DFT results

1. trigonal TaNb6WC4 (space group P3m1), (0001) biaxial strain, ε = +0.5%: r2SCAN meta-GGA volume 14.0 Å³ per atom
2. Ti3Sn (space group Pm-3m): DFT-LDA volume 16.9 Å³ per atom
3. In2Ge2O7 (space group Fd-3m), -0.75% biaxial strain in the (111) plane: PET-OMAD-S (machine-learned potential) volume 10.5 Å³ per atom; vs measured: unstrained In2Ge2O7 (C2/m): volume 12.54 Å³/atom (diffraction)
4. orthorhombic PtPd2Al (space group Fmmm), under uniaxial strain of +2% in the [100] direction: EAM (force field) (remark: doubtful) volume 15.0 Å³ per atom
5. orthorhombic ZrZnSnAl (space group Pmmm): PET-OMat-S (machine-learned potential) volume 19.0 Å³ per atom
6. rhombohedral WGe4C5 (space group R3m): r2SCAN meta-GGA volume 12.2 Å³ per atom
7. ZnAl2O4 spinel (space group Fd-3m): rigid-ion Morse (force field) volume 9.3 Å³ per atom; vs measured: volume 9.46 Å³/atom (diffraction)
8. tetragonal Ti4MnAg3 (space group P4/mmm): DFT (PBEsol) volume 15.6 Å³ per atom